| formula | symmetry | system | measured | method | remark | result |
|---|---|---|---|---|---|---|
| ZrS₃ | P2₁/m, #11 | (001) in-plane biaxial strain of -1.2% | unstrained ZrS3 (ZrSe3 type, P21/m): smallest direct gap = 2.57 eV (single crystal, E perpendicular to b, optical absorption) | HSE06+D3(BJ) | - | calculated smallest direct gap 1.967 eV |
| MgRuPd2 | P4/mmm | - | - | rVV10 | - | volume 15.6 Å³ per atom |
| Cu₂Co₃Ge | Cmmm, #65 | - | - | MACE-MPA-0 (machine-learned potential) | - | volume 11.6 Å³ per atom |
| InZnNO | Pmc2₁, #26 | - | - | HISS+SOC | - | volume 13.4 Å³ per atom |
| RbKCs₂Se₂ | P-4m2, #115 | - | - | HSE03+SOC | - | volume 46.1 Å³ per atom |
| MgPbSrO₂ICl | Cm, #8 | - | - | r2SCAN | - | lowest optical phonon at the zone centre (negative if imaginary) 55.20 cm⁻¹ |
| CrB-type NbB | - | (001) in-plane biaxial strain of -0.8% | unstrained NbB (Cmcm): band gap = 0 eV (a metal, no gap) | r2SCAN | - | calculated band gap 0.00 eV |
| Pb₄MgTe₃SSe | Cm, #8 | - | - | LC-ωPBE+SOC | - | calculated band gap 4.16 eV |
| Zr₂VS₃Se₃ | P3m1, #156 | - | - | LDA | - | magnetic moment 0.12 μB per atom |
| SnC | P42/mnm | +1% uniaxial strain along [001] | - | PBEsol | doubtful | static dielectric constant 13.2 |
| MgLi₂Br₂Cl₂ | Cmmm, #65 | - | - | BLYP | - | electron effective mass 0.35 electron masses |
| Pt₃Na₂Se₄ | Fmmm, #69 | - | - | HSE06 | - | volume 23.7 Å³ per atom |
| AlZr₄ | I4/m, #87 | - | - | SevenNet-0 (machine-learned potential) | without LO-TO splitting | highest zone-center phonon 234 cm⁻¹ |
| PbLi₂O₃ | C2/c, #15 | - | a = 5.45, b = 9.26, c = 5.48 Å (on the paper's own axes) | r2SCAN | doubtful | lattice constant c 6.156 Å |
| Pt4InGa3Ge4 | P-43m | - | - | r2SCAN | - | formation energy -0.46 eV per atom |
| MoZr₅ | Cmmm, #65 | - | - | PET-MAD-S 1.6 (machine-learned potential) | - | volume 22.0 Å³ per atom |
| monoclinic WO3 | P21/c | - | band gap = 2.8 eV (n-type) | LAK | doubtful: the cells may differ in a second way, such as a distortion that only some of them made, so their differences needn't come from the stated change | calculated band gap 2.30 eV |
| Pb₄SSeTe₂ | R-3m, #166 | - | - | PBEsol | - | formation energy -0.45 eV per atom |
| Ga₄ZnP₄S | R3m, #160 | - | - | HLE16 | - | calculated band gap 2.11 eV |
| InAlCu₂Se₄ | I-4, #82 | - | - | HSE12s | - | calculated band gap 1.69 eV |
| Ta₂Hf₂C₃N | Pmmm, #47 | - | - | PBEsol | - | formation energy -1.04 eV per atom |
| SnCuAg₂ | Imm2, #44 | - | - | HSE12s | - | density of states within about 0.2 eV of the Fermi level 0.194 states/eV per atom; mean Fermi velocity 11.48 10⁵ m/s |
| AgTi₄C₂Sb | P-6m2, #187 | - | - | PBEsol | - | volume 14.2 Å³ per atom |
| CaSnS2 | P4/mmm | +3% biaxial strain in the (001) plane | - | optB88-vdW | - | volume 25.4 Å³ per atom |